Formula  Symmetry  System  observed  Theory  Volume per atom [Å³ per atom]
hcp Y  P6_3/mmc  -  volume 33.18 Å³/atom (diffraction)  PET-OMAD-S (machine-learned potential)  31.3
B2NP  Amm2  -  -  r²SCAN+rVV10  10.6
alpha-Al  -  -  volume 16.41 Å³/atom (diffraction)  DFT (PBE)  16.5
LaScAs2  P4/mmm  -  -  DFT (PBEsol)  24.6
NbGa3  I4/mmm  biaxial ε∥ = -0.75%, (001) plane  unstrained NbGa3 (I4/mmm): volume 15.65 Å³/atom (293 K, diffraction)  DFT-LDA  14.9
B2 RhAl  Pm-3m  under 6 GPa  -  AM05  12.8
hexagonal diamond Si  -  -  Si (Fd-3m): volume 20.02 Å³/atom (298 K, diffraction)  revTPSS  20.1
alpha-Sn  Fd-3m  biaxial ε∥ = +3%, (001) plane  unstrained Sn (Fd-3m): volume 34.19 Å³/atom (diffraction)  GFN1-xTB (tight binding)  35.0
HfTaN2  P-3m1  -  -  r2SCAN meta-GGA  11.3
WC-type TaN  -  under uniaxial strain of +2.25% in the [1-100] direction  unstrained TaN (P-6m2): volume 10.78 Å³/atom (diffraction)  DFT (PBEsol)  10.8
TaMo  P4/nmm  (2+2) SL  -  EAM (force field)  16.7
Ga2PAs  P3m1  -  -  DFT (PBE)  22.2